YNiAl2 (space group Cmcm) by SevenNet-l3i5 (machine-learned potential) → V/N 18 Å3/atom
high tridymite (SiO₂), +1.5% shear deformation between [11-20] and [0001] by PBEsol+D3 → E_strain 0.514 meV atom⁻¹, shear stress τ 0.637 GPa
AsS₃F (space group Pc) by HSE06+D3 → ρ 2.486 g/cm^3, mean nearest-neighbour distance 1.902 Å, a-axis length 6.005 Å, length of lattice vector b 6.576 Å, c-axis lattice parameter 7.519 Å, β angle of the conventional unit cell 121.2 degrees
Ba₂SH₂ (space group I4/mmm) by TASK (remark: doubtful) → harmonic average of the effective mass of holes over crystal directions 2.216 m_e
CoSb₂O₆ (space group P-31m) by DFT (PBEsol) → V/N 11 Å3/atom; vs experiment: CoSb2O6 (P42/mnm): volume = 11.14 Å³/atom (diffraction)
LuPt₅ (space group P6/mmm) by WC (remark: doubtful: it includes the strain energy of another functional's geometry) → formation energy from the elements -0.6 eV/atom
Sc5Sb4Te (space group Immm) by MACE-MPA-0 (machine-learned potential) → lowest optical-branch frequency at the BZ center (negative for an imaginary mode) 59.06 cm^-1
Cu₇Ag (space group P-6m2) by TPSS → electronic density of states near the Fermi level (within about 0.2 eV) 0.342 states/eV per atom
Pd2P (space group Cmc21) by HSE06 hybrid DFT → V/N 14 Å3/atom
V₂CoNi₃ (space group P4/mmm) by PET-OMat-S (machine-learned potential) → shear modulus (VRH average) 79.80 GPa, VRH Young's modulus 210.7 GPa, second-order elastic constant C11 346.0 GPa, second-order elastic constant C12 91.27 GPa, second-order elastic constant C13 144.8 GPa, second-order elastic constant C33 305.4 GPa
Nb₅Sn₃C (space group P6₃/mcm) by DFT (PBEsol) → formation energy from the elements -0.3 eV/atom
La₂Te₂S (space group R-3m) by MACE-MPA-0+D3(BJ) (machine-learned potential) → V/N 35 Å3/atom